Computed values

As measured, CuSbS2 (Pnma) has a formation enthalpy of -126.9 kJ/mol (powder, 298 K, EMF with a Cu+ solid electrolyte).
Q: What does r2SCAN+D3(BJ) give for chalcostibite CuSbS2 [Pnma] (remark: doubtful: it includes the strain energy of another functional's geometry)?
A: The E_form is -0.36 eV/atom.

Task: estimate the r²SCAN result for C14 SrMg2 [P63/mmc].
Answer: N(E) within ~0.4 eV of EF 0.661 states/eV per atom

Q: What does GGA-PBEsol give for a (100)-oriented surface of FeCoAs2 (iron cobalt arsenide) [Pmn21] (film 6.8 angstroms in thickness) (remark: doubtful)?
A: The E_vac − EF is 4.84 eV.

Q: What does HSE06@PBE give for the (001) surface of SiGe [C2/c] (5.6 Å film, hydrogen-capped)?
A: The electron affinity χ is 2.88 eV.